First-principles data

Formula, Space group, System, experiment, Method, Result
CuAu-ordered Ga2PAs, -, "(001) biaxial strain, ε∥ = +2%, ε⊥ = 0", -, DFT-PBEsol, energy relative to the unstrained structure 8.483 meV atom⁻¹; average in-plane stress (tensile positive) 3.219 GPa
RuAgCu2, P2/m, +3.6% (001) biaxial strain, -, DFT-HSE06, computed E_gap 0.00 eV
HfSc2PdCu2Zn3, Amm2, +1.5% (001) biaxial strain, -, TM, density of states N(E) averaged over approximately EF ± 0.2 eV 0.777 states/eV per atom
stannic sulfide, -, nanosheet, -, DFT-r2SCAN, me* 0.38 m_e
CaH4O2Br2, C2/m, -, -, DFT-PBEsol, me* 0.42 m_e
Y12AlSn3, P4/mmm, -, -, DFT-r2SCAN, volume 28.0 A^3/atom
C8H9N3O2S2, P-1, -, -, BEEF-vdW, ΔEf -0.16 eV per atom
Zr2TiS2Se4, P3m1, -, -, r2SCAN+D3(BJ)-ATM, volume 23.6 A^3/atom
In3B2NAs4, Imm2, -, -, DFT-PBEsol, volume 19.2 A^3/atom
Ti8Co7Ir, I4/mmm, at 16 GPa, -, DFT-r2SCAN, density of states N(E) averaged over approximately EF ± 0.4 eV 0.643 states/eV per atom; spin polarisation in the vicinity of the Fermi level 65.24 %; largest local spin magnetic moment μ_spin 1.357 μ_B
C11b Cr2Al, -, uniaxial strain ∥ [100]: +1%, -, DFT-HSE06, density of states N(E) averaged over approximately EF ± 0.2 eV 0.479 states/eV per atom; mean carrier speed at the Fermi energy 4.783 10⁵ m/s
ZrSn2S3Se3, Cm, -, -, r2SCAN+D3(BJ), average Sn-site bond length (6 nearest neighbors) 2.633 angstrom
tellurium, P41, -, Te (P3121): volume 33.94 Å³/atom (diffraction), r2SCAN+D3(BJ), volume 35.0 A^3/atom
GdAg2Zn, C2/c, -, -, PET-OMat-S (machine-learned potential), volume 20.9 A^3/atom
Ni5GaP, P4/mmm, constrained to the Pd5GaP lattice, -, DFT-r2SCAN, mean nearest-neighbor separation 2.498 angstrom; average first-shell bond length around the Ni site 2.628 angstrom
ThSi2-type yttrium disilicide, -, +2.4% (001) biaxial strain, -, DFT-r2SCAN, strain along the (001) plane normal -4.232 %